Computed values

r2SCAN+rVV10 run on K2S6TiY2 (C2/m, #12) finished: formation energy per atom = -2.0 eV per atom
r2SCAN run on ScRhGe (P4/nmm) finished: formation energy per atom = -1.0 eV per atom
r2SCAN+rVV10 run on Cl18Ta6Th (R-3, #148) finished: formation energy per atom = -1.8 eV per atom
r2SCAN run on Ca2O7Te2 (Cm, #8) finished: formation energy per atom = -2.0 eV per atom
r2SCAN+rVV10 run on C4H8N6 (P2_1/c, #14) finished: formation energy per atom = 0.0 eV per atom
r2SCAN run on ordered Hf0.5Zr2.5Al (Pbam, #55) finished: formation energy per atom = -0.3 eV per atom
r2SCAN+U run on dicopper hydroxide phosphate (P2_1/c, #14) finished: formation energy per atom = -1.6 eV per atom; vs measured: Cu2(PO4)(OH) (Pnnm): formation enthalpy -1384 kJ/mol (powder, 298.15 K, acid-solution calorimetry in 5 N HCl)
r2SCAN run on AgAuRhY (Pmmm, #47) finished: formation energy per atom = -0.6 eV per atom
r2SCAN+rVV10 run on C12H14N4S2 (P-1, #2) finished: formation energy per atom = 0.0 eV per atom
r2SCAN run on CaRh3Sn2 (P6mm, #183) finished: formation energy per atom = -0.6 eV per atom
r2SCAN run on Au8In2Y (C2/m, #12) finished: formation energy per atom = -0.3 eV per atom
r2SCAN run on Ca2IrNiSn2 (Ibam, #72) finished: formation energy per atom = -0.5 eV per atom
r2SCAN+rVV10 run on BaKS4Sb (P2_1/m, #11) finished: formation energy per atom = -1.2 eV per atom
r2SCAN run on BiAuO2 (P63/mmc) finished: formation energy per atom = -0.7 eV per atom
r2SCAN run on lithium tetrafluoroaurate (C2/c, #15) finished: formation energy per atom = -1.9 eV per atom
r2SCAN run on GdRh3B2 (P6/mmm) finished: formation energy per atom = -0.7 eV per atom
r2SCAN+rVV10 run on Br8In3Rb2 (C2/m, #12) finished: formation energy per atom = -1.2 eV per atom
r2SCAN run on PdIn2 (I4/mcm) finished: formation energy per atom = -0.4 eV per atom
r2SCAN+rVV10 run on GdSSe2 (Cmcm, #63) finished: formation energy per atom = -1.5 eV per atom
r2SCAN+rVV10 run on H14N4O8S2 (P-1, #2) finished: formation energy per atom = -0.9 eV per atom
r2SCAN+rVV10 run on NH4CuPO4·H2O (P2_1/c, #14) finished: formation energy per atom = -1.2 eV per atom
r2SCAN run on Ag2CaF8Ir (P2/m, #10) finished: formation energy per atom = -2.1 eV per atom
r2SCAN+rVV10 run on HgIn4Te3 (Pmn2_1, #31) finished: formation energy per atom = -0.2 eV per atom
r2SCAN run on Ho2LaO7Ta (Cmcm, #63) finished: formation energy per atom = -3.8 eV per atom